Benchmark for C8H32N4O16P4 (I-4)

Lattice constant a: calculated: r2SCAN+D3(BJ) 10.52 Å | experiment: 10.746 Å (diffraction structure refinement)
Lattice constant c: calculated: r2SCAN+D3(BJ) 10.02 Å | experiment: 10.071 Å (diffraction structure refinement)